Computed values

Calculations on Zr<sub>3</sub>S<sub>4</sub>Te<sub>2</sub> in P-3m1 (at 6 GPa) with DFT-LDA yield a volume of 21.0 Å³/atom.
With DFT (PBEsol), we obtain for TaGe (tantalum germanide) in P-6m2 a volume of 16.5 Å³/atom.
Calculations on VNO in P2<sub>1</sub>/c with r2SCAN meta-GGA yield a volume of 8.9 Å³/atom.
Calculations on Sr<sub>2</sub>CaB<sub>2</sub>O<sub>6</sub> in C2/m with r2SCAN+D4 yield a volume of 12.4 Å³/atom.
Calculations on KRbLaYTe<sub>4</sub> in P2/m (-0.8% biaxial strain in the (001) plane) with HSE06 hybrid DFT yield a volume of 38.2 Å³/atom.
Calculations on GaSbTeO<sub>6</sub> in P312 with DFT (PBEsol) yield a volume of 14.9 Å³/atom.
With r2SCAN meta-GGA, we obtain for Mg5ZnSe2Te4 in P3m1 a volume of 30.3 Å³/atom.
With WC, we obtain for TaP (tantalum phosphide) in I4<sub>1</sub>md (-1.6% uniaxial strain along [110]) a volume of 15.5 Å³/atom.
With DFT-LDA, we obtain for B<sub>4</sub>P<sub>3</sub>Sb in P3m1 a volume of 12.8 Å³/atom.
With HSE06 hybrid DFT, we obtain for CdCuOS in P4/nmm (remark: doubtful: it relaxed to a cell whose proportions differ from the given one's by over 8%) a volume of 17.9 Å³/atom.
Calculations on theta-Al<sub>2</sub>O<sub>3</sub> (+1% biaxial strain in the (001) plane) with DFT-LDA yield a volume of 9.4 Å³/atom. As measured, unstrained Al2O3 (C2/m) has a volume of 9.37 Å³/atom (diffraction).
Calculations on Mg<sub>3</sub>Pt<sub>2</sub>Cu intermetallic in Cmmm with HSE06 hybrid DFT yield a volume of 15.6 Å³/atom.
Calculations on Cd3TeS2 in C2 with r2SCAN+rVV10 yield a volume of 24.6 Å³/atom.
Calculations on Mn2Co3In in Cmmm with HISS (remark: doubtful) yield a volume of 15.4 Å³/atom.
With r2SCAN meta-GGA, we obtain for Cs2AgAuCd2Se4 in C2/m a volume of 31.4 Å³/atom.
With DFT (PBEsol), we obtain for CaWO<sub>3</sub> (calcium tungsten oxide) in R-3c a volume of 11.8 Å³/atom.
With DFT (PBEsol), we obtain for MgTiRhAl intermetallic in F-43m a volume of 14.9 Å³/atom.
With DFT (PBEsol), we obtain for MgO<sub>2</sub> (magnesium oxide) in Pa-3 a volume of 9.5 Å³/atom.
With r2SCAN+rVV10, we obtain for Fr<sub>2</sub>NbOF<sub>5</sub> in I4mm (-4.5% uniaxial strain along [100]) a volume of 21.7 Å³/atom.
Calculations on HHgCl3 in P-1 with rVV10 yield a volume of 24.6 Å³/atom.
With rev-vdW-DF2, we obtain for Sn<sub>2</sub>SeS<sub>3</sub> in R-3m a volume of 24.4 Å³/atom.
Calculations on Ta<sub>2</sub>GaGe (tantalum gallium germanide) in R3m with r2SCAN meta-GGA yield a volume of 16.8 Å³/atom.
With rVV10, we obtain for C2N2 in Pbca (at 4 GPa) a volume of 12.8 Å³/atom.
With DFT-LDA, we obtain for AgNiP (silver nickel phosphide) in P-6m2 a volume of 13.9 Å³/atom.